Simulation summary

## Ti2TaCu6 [P6/mmm], P = 6 GPa
TM results
near-Fermi-level density of states (DOS, window half-width ≈ 0.2 eV): 0.466 states/eV per atom

## BaYCuTe3 [Cmcm]
B3PW91 results
calculated minimum direct energy gap: 1.971 eV
50th-percentile optical transition energy: 5.399 eV

## InGa3Sb3As [R3m], -1% uniaxial strain along [11-20]
DFT-r2SCAN results
strain energy per atom: 0.833 meV/atom
tension-positive uniaxial stress: -0.893 GPa

## ordered CGe0.5Si0.5 [R3m]
DFT-r2SCAN results
E_f: 0.40 eV/atom

## Bi2VAsO8 [I-4], in the Y2VAsO8 lattice
TASK results
50th-percentile optical transition energy: 7.556 eV

## Nb3SnO8 [P2]
DFT-PBEsol results
E_f: -2.44 eV/atom

## Sr2PtNiO6 [R-3]
DFT-HSE06 results
calculated minimum direct energy gap: 0.899 eV

## In3GaAs2Sb2 [Pmm2], +1.5% biaxial strain in the (001) plane
DFT-HSE06 results
calculated band gap E_g: 0.17 eV

## Mn2CoZn [F-43m]
DFT-PBEsol results
remark: not the ground state
V/N: 11.9 Å³ per atom

## In5B2N5P2 [R3m]
r2SCAN+rVV10 results
E_f: 0.29 eV/atom

## Heusler FeCo2Ge [Fm-3m], -3% isotropic strain within the (110) plane
PBEsol+SOC results
remark: doubtful: the average over energy may be far from the value at the Fermi level itself, and can even change the other way
near-Fermi-level density of states (DOS, window half-width ≈ 0.2 eV): 1.091 states/eV per atom

## Li3CoC4 [Immm]
DFT-r2SCAN results
remark: doubtful: two programs disagree under PBEsol
V/N: 10.0 Å³ per atom

## Np3Te4 [I-43d]
DFT-HSE06 results
calculated band gap E_g: 0.00 eV

## Sc4Au3Cu [P4/mmm], -0.75% isotropic strain within the (001) plane
DFT-r2SCAN results
out-of-plane strain normal to (001): 0.774 %

## FeIr4Zn2Sn [P4/mmm]
DFT-PBEsol results
net magnetic moment μ: 0.54 Bohr magnetons per atom

## ZnSb2O6 [C2/m], P = 5 GPa
DFT-r2SCAN results
average electron effective mass: 0.26 m₀

## B4PAsSb2 [Amm2]
DFT-r2SCAN results
average electron effective mass: 0.32 m₀

## Mg2ScAs2 [P-3m1], -3% isotropic strain within the (10-10) plane
rVV10 results
near-Fermi-level density of states (DOS, window half-width ≈ 0.2 eV): 0.476 states/eV per atom
strain energy per atom: 12.50 meV/atom
average in-plane stress (tensile positive): -3.078 GPa

## In2MoO6 [I-42m]
DFT (LDA) results
single-crystal elastic constant C33: 247.4 GPa
single-crystal elastic constant C44: 41.77 GPa
Poisson's ratio (Hill): 0.368
longitudinal wave velocity of the polycrystalline aggregate: 5.992 km s⁻¹
shear sound speed (polycrystalline): 2.739 km s⁻¹
θ_D from the mean sound velocity: 394.0 K

## Mn13Co2 [C2/m], at 7.5 GPa
DFT-PBEsol results
remark: doubtful
maximum first-shell Co–neighbour separation r_max: 2.426 Å
change in cell volume: -3.502 %

## rock-salt CdTe, +0.8% [001] uniaxial strain
DFT-HSE06 results
near-Fermi-level density of states (DOS, window half-width ≈ 0.2 eV): 0.322 states/eV per atom
mean magnitude of the group velocity on the Fermi surface: 5.164 10⁵ m/s
strain energy per atom: 0.239 meV/atom
tension-positive uniaxial stress: 0.558 GPa

## PbGe3 [P-4m2]
BLYP results
near-Fermi-level density of states (DOS, window half-width ≈ 0.2 eV): 0.195 states/eV per atom
mean magnitude of the group velocity on the Fermi surface: 5.809 10⁵ m/s

## Pb2ScNbO6 [C2/m]
DFT-HSE06 results
calculated band gap E_g: 3.41 eV
experiment: Pb2ScNbO6 (alloy, Pm-3m): band gap = 3.2 eV (optical absorption edge)

## TiS2O6 [P-3m1]
r2SCAN+D3(BJ) results
remark: doubtful
average electron effective mass: 1.72 m₀